{"formula": "cubic RhCu₇", "sg": "Fm-3m", "xc": "PET-OMat-S (machine-learned potential)", "incompressibility [GPa]": 155}
{"formula": "trigonal Sb₄TeSe₃Cl₄", "sg": "P3m1", "case": "cell parameters taken from Sb₄TeSe₃Br₄", "xc": "rVV10", "hole effective mass (harmonic mean over directions) [mₑ]": 0.901}
{"formula": "triclinic C₄H₁₀N₄O₂", "sg": "P-1", "case": "at p = 4 GPa", "xc": "DFT (LDA)", "remark": "doubtful", "electron effective mass m* [mₑ]": 1.93}
{"formula": "MnFe6", "sg": "C2/m", "case": "+3% uniaxial strain along [010], other dimensions held", "xc": "hybrid DFT (HSE06)", "remark": "not the ground state; doubtful: it relaxed to a cell whose proportions differ from the given one's by over 8%", "electronic DOS in a window of about ±0.2 eV centered on the Fermi energy [states/eV per atom]": 0.412, "spin polarisation of the electronic states near the Fermi level [%]": -47.46, "maximum local spin moment [Bohr magnetons]": 4.001, "total energy per atom referenced to zero strain [meV atom⁻¹]": 11.04, "uniaxial normal stress (compression negative) [GPa]": 8.313}
{"formula": "tetragonal Pd₅PbAs", "sg": "P4/mmm", "xc": "PET-MAD-S 1.6 (machine-learned potential)", "remark": "without LO-TO splitting", "highest-frequency Γ mode without LO–TO splitting [cm^-1]": 218}
{"formula": "triclinic Sc₂Si₄O₁₁", "sg": "P-1", "case": "at p = 6 GPa", "xc": "DFT (LDA)", "remark": "doubtful: it relaxed to a cell whose proportions differ from the given one's by over 8%", "cell volume per atom [Å³/atom]": 11.6}
{"formula": "monoclinic RuRe₃", "sg": "P2₁/m", "xc": "PET-OMat-S (machine-learned potential)", "min. optical phonon freq. at Γ (imag. as negative) [cm^-1]": 80.84}
{"formula": "Ba5As2OSe", "sg": "P4/mmm", "case": "on the lattice of Ba5Sb2OSe", "xc": "MACE-MPA-0 (machine-learned potential)", "isotropic shear modulus μ (Hill approximation) [GPa]": 16.33, "E_VRH [GPa]": 40.18, "C11 [GPa]": 55.52, "C12 [GPa]": 7.05, "C13 [GPa]": 13.07, "C33 [GPa]": 46.25}
{"formula": "tetragonal Pt₄CoAl₅", "sg": "P4/mmm", "case": "[001]–[100] shear strain: +1.5%", "xc": "DFT-PBEsol", "magnetic moment per atom [μB/atom]": 0.07}
{"formula": "trigonal ScAgSe₂", "sg": "P-3m1", "case": "+0.75% biaxial strain parallel to (10-10)", "xc": "AM05", "remark": "doubtful", "electron effective mass m* [mₑ]": 0.43}
{"formula": "tetragonal dicalcium magnesium disilicate (Ca₂MgSi₂O₇)", "sg": "P-42₁m", "xc": "SCAN", "median energy of optical transitions [eV]": 11.89}
{"formula": "Rb3KNa2Li2Te4", "sg": "Fmm2", "xc": "hybrid DFT (HSE06)", "heat of formation [eV/atom]": -1.14}
{"formula": "tetragonal MnIrCoAl", "sg": "P4/nmm", "case": "+2.4% [001] uniaxial strain", "xc": "DFT-PBEsol", "strain averaged over the two transverse directions [%]": -0.874}
{"formula": "orthorhombic HfZr₂PtAu₂Al₃", "sg": "Amm2", "xc": "rSCAN", "reflectivity at 589 nm [%]": 51.47, "n(589 nm)": 3.578, "extinction coefficient at 589 nm": 2.921, "n(193 nm)": 1.930, "extinction coefficient at 193 nm": 2.128}
{"formula": "Li2MgSnSe4", "sg": "I-4", "xc": "DFT-PBEsol", "cell volume per atom [Å³/atom]": 25.6}
{"formula": "rhombohedral B₇As₃Sb₄", "sg": "R3", "case": "-2.4% biaxial strain parallel to (0001)", "xc": "DFT (r2SCAN)", "hole effective mass (harmonic mean over directions) [mₑ]": 0.226, "mean in-plane normal stress in the tension-positive convention [GPa]": -8.302}
{"formula": "orthorhombic YAuSnS₃", "sg": "Cmcm", "case": "+1.5% biaxial strain parallel to (001), zero out-of-plane strain", "xc": "DFT (r2SCAN)", "electron effective mass m* [mₑ]": 0.44}
{"formula": "orthorhombic HfZrMn₃Ge₄", "sg": "Fmm2", "xc": "DFT-PBEsol", "electronic DOS in a window of about ±0.2 eV centered on the Fermi energy [states/eV per atom]": 0.434, "spin polarisation of the electronic states near the Fermi level [%]": 6.42, "maximum local spin moment [Bohr magnetons]": 2.041}
{"formula": "rhombohedral MgTiBr₆", "sg": "R-3", "xc": "vdW-DF3-opt1", "heat of formation [eV/atom]": -1.55}
{"formula": "ZnCdSn2O6", "sg": "R3", "xc": "DFT (LDA)", "calculated smallest direct gap [eV]": 0.807}
{"formula": "tetragonal Ba₂Pt₂Pd₂P₃", "sg": "I-4m2", "xc": "HSE12s", "cell volume per atom [Å³/atom]": 20.1}
{"formula": "LuNiGa5", "sg": "P4/mmm", "xc": "SevenNet-0 (machine-learned potential)", "min. optical phonon freq. at Γ (imag. as negative) [cm^-1]": 48.95}
{"formula": "tetragonal Ca₂TeSe₂", "sg": "I4/mmm", "case": "cell parameters taken from Ba₂TeSe₂", "xc": "hybrid DFT (HSE06)", "⟨dNN⟩ [Å]": 2.897, "average distance from the Ca site to its 5 nearest neighbors [Å]": 3.178}
{"formula": "V2Sn3Se10", "sg": "P-3m1", "case": "at 2 GPa", "xc": "HSE06+D3(BJ)", "magnetic moment per atom [μB/atom]": 0.13}
{"formula": "Ti3C2N", "sg": "Immm", "xc": "DFT (r2SCAN)", "cell parameter a [Å]": 3.040, "lattice parameter b [Å]": 4.294, "cell parameter along the c axis [Å]": 9.133, "theoretical density [g/cm^3]": 5.059, "⟨dNN⟩ [Å]": 2.144}
{"formula": "triclinic C₉H₇N₅", "sg": "P-1", "experiment": "volume 10.68 Å³/atom (293 K, diffraction)", "xc": "PET-OMAD-S+D3(BJ) (machine-learned potential)", "cell volume per atom [Å³/atom]": 9.7}
{"formula": "NaAg2TlSe2", "sg": "P-3m1", "xc": "GAM", "remark": "without LO-TO splitting", "highest-frequency Γ mode without LO–TO splitting [cm^-1]": 121}
{"formula": "tetragonal magnesium boron nitride (Mg₃BN₃)", "sg": "P4/mmm", "case": "ε = +1.5% along [001], all other strain components zero", "xc": "HSE12s", "calculated smallest direct gap [eV]": 1.755}
{"formula": "trigonal RuGe₄", "sg": "P3₁21", "xc": "PET-OMat-S (machine-learned potential)", "cell volume per atom [Å³/atom]": 17.9}
{"formula": "In7Pb5", "sg": "Pmm2", "xc": "DFT-PBEsol", "min. optical phonon freq. at Γ (imag. as negative) [cm^-1]": 16.91}
{"formula": "hexagonal LaRu₃Ni₂", "sg": "P6/mmm", "xc": "DFT-PBEsol", "heat of formation [eV/atom]": -0.02}
{"formula": "trigonal TaMo₃Se₃Te₅", "sg": "P3m1", "xc": "rev-vdW-DF2", "heat of formation [eV/atom]": -0.39}